[HSE06@PBE] rhombohedral Li2ZrMoO6 (R3, No. 146): calculated bandgap = 4.5 eV
[GW (G0W0 from LDA)] orthorhombic SrTiO3 (Amm2, No. 38), -1.5% [001] uniaxial strain: calculated bandgap = 3.5 eV; vs experiment: unstrained SrTiO3 (Pm-3m): band gap 3.2 eV (298 K)
[GGA-PBEsol] monoclinic InGa3Al2N6 (Cm, No. 8), +1% [010] uniaxial strain: calculated bandgap = 1.8 eV
[PBE+D3] AlSb (F-43m), +0.5% uniaxial strain along [111] (remark: doubtful: the k-points may have missed a band edge, or a crossing of bands): calculated bandgap = 1.2 eV; vs experiment: unstrained AlSb (sphalerite, F-43m): band gap 1.6 eV (298 K)
[optB88-vdW] HfTiTe4, 2D sheet: calculated bandgap = 0.0 eV
[r2SCAN meta-GGA] hexagonal Na3Sb, pressure: 2 GPa: calculated bandgap = 1.2 eV; vs experiment: Na3Sb (hexagonal, Na3As type, P63/mmc): band gap 1.1 eV (n-type)
[HSE06@PBE] rhombohedral Al8AsP3Sb4 (R3m, No. 160): calculated bandgap = 1.0 eV
[HSE06@PBE] HSnPO3, 2D sheet, uniaxial ΔL/L0 = +0.75% along the in-plane direction orthogonal to a shortest lattice vector: calculated bandgap = 5.3 eV
[r2SCAN meta-GGA] MgZnO2 (F-43m): calculated bandgap = 2.3 eV; vs experiment: Mg0.5Zn0.5O (alloy): band gap 4.5 eV (film, metastable solid solution)
[HSEsol] tetragonal BSnN2Cl (I-4m2, No. 119): calculated bandgap = 2.1 eV
[DFT-LDA] tetragonal BaSrTi2O6 (I4mm, No. 107): calculated bandgap = 1.8 eV; vs experiment: BaSrTi2O6 (alloy, Pm-3m): band gap 3.46 eV (film, optical absorption edge)
[PBE0] cubic CSiO4 (F-43m, No. 216): calculated bandgap = 9.0 eV